As measured, unstrained Sr2MoO4 (K2MgF4 type, I4/mmm) has a = 3.92, c = 12.84 Å.
Task: estimate the PBEsol result for layered perovskite Sr2MoO4 (uniaxially strained by -1.2% along [100]).
Answer: c 12.89 angstrom, theoretical density 5.799 g/cm3, average nearest-neighbor distance 2.116 angstrom, min. Mo–1NN distance 1.916 angstrom, distance from molybdenum to the furthest atom in its first coordination sphere 2.105 angstrom and mean ε_trans 0.261 %

Task: estimate the PET-OMat-S (machine-learned potential) result for orthorhombic ZrNbSi4 (zirconium niobium silicide) (F222, No. 22).
Answer: minimum optical phonon frequency ω_min at the Γ point (imaginary modes negative) 169.5 1/cm

Task: estimate the r²SCAN result for tetragonal LiNiH2 (lithium nickel hydride) (P4/mmm, No. 123) (pressure: 10 GPa).
Answer: atomic volume 6.4 Å³/atom

Q: What does PET-OMat-S (machine-learned potential) give for trigonal ordered AlAs0.5Sb0.5 (P3m1, No. 156)?
A: The formation energy from the elements is -0.27 eV/atom.

Task: estimate the SevenNet-l3i5 (machine-learned potential) result for tetragonal intermetallic Ti4Co5Pt (P4/mmm, No. 123).
Answer: minimum optical phonon frequency ω_min at the Γ point (imaginary modes negative) 46.09 1/cm

Task: estimate the PBE result for orthorhombic ordered CdSe0.6Te0.4 (Imm2, No. 44) (shear strain of +3.38% between the [100] and [001] directions).
Answer: energy relative to the unstrained structure 2.333 meV atom⁻¹ and shear stress 0.685 GPa

Experiment gives LuTaO4 (P2/c) at ambient pressure a volume of 11.92 Å³/atom (diffraction).
Task: estimate the r²SCAN result for M'-lutetium orthotantalate (P2/c, No. 13) (pressure: 5 GPa).
Answer: atomic volume 11.6 Å³/atom

Q: What does rev-vdW-DF2 give for orthorhombic WRuO4 (tungsten ruthenium oxide) (Cmmm, No. 65) (biaxial ε∥ = -2%, (010) plane)?
A: The density of states within about 0.2 eV of the Fermi energy is 0.432 states/eV per atom.

Q: What does revPBE give for tetragonal perovskite lead titanium oxide (uniaxially strained by -0.8% along [001])?
A: The energy relative to the unstrained structure is 0.178 meV atom⁻¹ and the uniaxial tensile stress (negative in compression) is -0.271 GPa.

Q: What does PBE+D3(BJ) give for trigonal Bi4Sb2Te5Se (P3m1, No. 156)?
A: The formation energy from the elements is -0.19 eV/atom.

Experimentally, unstrained TiN (Fm-3m) has a volume of 9.51 Å³/atom (diffraction).
Q: What does PBEsol give for titanium(III) nitride (uniaxially strained by -0.8% along [001])?
A: The atomic volume is 9.3 Å³/atom.

Q: What does r²SCAN give for hexagonal ReAsBr (P-6m2, No. 187)?
A: The density of states within about 0.2 eV of the Fermi energy is 0.870 states/eV per atom.

Task: estimate the PBE+D3(BJ) result for VSeClBr (Imm2).
Answer: formation energy from the elements -0.77 eV/atom

Q: What does r²SCAN give for TaNbO4 (P21/c) (-1.5% biaxial strain in the (010) plane)?
A: The lattice parameter a is 5.644 angstrom, the lattice constant b is 5.039 angstrom, the c is 5.642 angstrom, the theoretical density is 8.042 g/cm3, the average nearest-neighbor distance is 1.998 angstrom and the min. O–1NN distance is 1.996 angstrom.

Task: estimate the PW91 result for a two-dimensional (2D) nanosheet of ordered MoSe0.5S1.5 (uniaxially strained by +0.8% along a shortest lattice vector).
Answer: E_vac − E_CBM 4.07 eV

Task: estimate the HSE06@PBE result for CaPbPt3O8 (R3m) (+3% uniaxial strain along [11-20]).
Answer: calculated direct band gap 1.772 eV